crystal & symmetry & system & measured & method & remark & result \\
\hline
Y2TeO6 & P2_1/c & at 600 K & - & DFT-r2SCAN & - & lattice thermal conductivity κL in the a direction 2.7 W m⁻¹ K⁻¹; lattice thermal conductivity along the b axis 2.5 W m⁻¹ K⁻¹; c-axis phonon thermal conductivity kph 1.5 W m⁻¹ K⁻¹ \\
Sr3CuPtO6 & C2/c & at 600 K & - & DFT-r2SCAN & - & lattice thermal conductivity 2.7 W m⁻¹ K⁻¹; lattice thermal conductivity without isotope scattering 2.7 W m⁻¹ K⁻¹; polycrystalline lattice thermal conductivity (100 nm grain size) 2.3 W m⁻¹ K⁻¹; phononic thermal diffusivity 0.94 mm²/s; CV per unit volume 2.84 MJ/(m³ K); heat-capacity-weighted phonon–phonon linewidth in per cent of frequency 3.7 \\
SrFe2(SO3)4 & P2/m & at 600 K & - & r²SCAN+U & - & lattice thermal conductivity 1.8 W m⁻¹ K⁻¹; lattice thermal conductivity without isotope scattering 1.8 W m⁻¹ K⁻¹; polycrystalline lattice thermal conductivity (100 nm grain size) 1.6 W m⁻¹ K⁻¹; phononic thermal diffusivity 0.65 mm²/s; CV per unit volume 2.69 MJ/(m³ K); heat-capacity-weighted phonon–phonon linewidth in per cent of frequency 6.1 \\
Zn2Ni3O8 & C2/m & at 300 K & - & r²SCAN+U & - & lattice thermal conductivity 18 W m⁻¹ K⁻¹; lattice thermal conductivity without isotope scattering 18 W m⁻¹ K⁻¹; polycrystalline lattice thermal conductivity (100 nm grain size) 8.8 W m⁻¹ K⁻¹; phononic thermal diffusivity 5.8 mm²/s; CV per unit volume 3.01 MJ/(m³ K); heat-capacity-weighted phonon–phonon linewidth in per cent of frequency 1.1 \\
chalcopyrite CdSnAs2 & I-42d & at 600 K & - & r²SCAN+rVV10 & - & lattice thermal conductivity κL in the a direction 3.4 W m⁻¹ K⁻¹; lattice thermal conductivity along the b axis 3.4 W m⁻¹ K⁻¹; c-axis phonon thermal conductivity kph 3.4 W m⁻¹ K⁻¹ \\
Ba2SnS3F2 & Pnma & at 300 K & - & DFT-r2SCAN & - & lattice thermal conductivity 2.5 W m⁻¹ K⁻¹; lattice thermal conductivity without isotope scattering 2.5 W m⁻¹ K⁻¹; polycrystalline lattice thermal conductivity (100 nm grain size) 1.6 W m⁻¹ K⁻¹; phononic thermal diffusivity 1.5 mm²/s; CV per unit volume 1.60 MJ/(m³ K); heat-capacity-weighted phonon–phonon linewidth in per cent of frequency 2.1 \\
SrSiTeO6 & P312 & at 300 K & - & DFT-r2SCAN & - & lattice thermal conductivity κL in the a direction 13 W m⁻¹ K⁻¹; lattice thermal conductivity along the b axis 13 W m⁻¹ K⁻¹; c-axis phonon thermal conductivity kph 6.3 W m⁻¹ K⁻¹ \\
CaMg2Sb2 & P-3m1 & at 600 K & - & r²SCAN+rVV10 & - & lattice thermal conductivity κL in the a direction 2.8 W m⁻¹ K⁻¹; lattice thermal conductivity along the b axis 2.8 W m⁻¹ K⁻¹; c-axis phonon thermal conductivity kph 2.6 W m⁻¹ K⁻¹ \\
Cu3CrS4 & P-43m & at 300 K & - & DFT-r2SCAN & metallic, and in good metals electrons carry most of the heat; the lattice part leaves out scattering by electrons, so may be too high & lattice thermal conductivity 8.9 W m⁻¹ K⁻¹; lattice thermal conductivity without isotope scattering 9.0 W m⁻¹ K⁻¹; polycrystalline lattice thermal conductivity (100 nm grain size) 3.5 W m⁻¹ K⁻¹; phononic thermal diffusivity 4.7 mm²/s; CV per unit volume 1.90 MJ/(m³ K); heat-capacity-weighted phonon–phonon linewidth in per cent of frequency 1.6 \\
BaMg2(PO4)2 & R-3 & at 600 K & - & DFT-r2SCAN & - & lattice thermal conductivity 2.6 W m⁻¹ K⁻¹; lattice thermal conductivity without isotope scattering 2.7 W m⁻¹ K⁻¹; polycrystalline lattice thermal conductivity (100 nm grain size) 2.4 W m⁻¹ K⁻¹; phononic thermal diffusivity 0.88 mm²/s; CV per unit volume 2.99 MJ/(m³ K); heat-capacity-weighted phonon–phonon linewidth in per cent of frequency 3.6 \\
TlCuZrSe3 & Cmcm & at 300 K & thermal conductivity = 1.15 W/(m K) (295 K) & DFT-r2SCAN & - & lattice thermal conductivity 1.1 W m⁻¹ K⁻¹; lattice thermal conductivity without isotope scattering 1.1 W m⁻¹ K⁻¹; polycrystalline lattice thermal conductivity (100 nm grain size) 0.97 W m⁻¹ K⁻¹; phononic thermal diffusivity 0.64 mm²/s; CV per unit volume 1.66 MJ/(m³ K); heat-capacity-weighted phonon–phonon linewidth in per cent of frequency 5.4 \\
HgCd2S3 & Cmc2_1 & at 300 K & - & r²SCAN+rVV10 & - & lattice thermal conductivity κL in the a direction 1.3 W m⁻¹ K⁻¹; lattice thermal conductivity along the b axis 1.2 W m⁻¹ K⁻¹; c-axis phonon thermal conductivity kph 1.5 W m⁻¹ K⁻¹ \\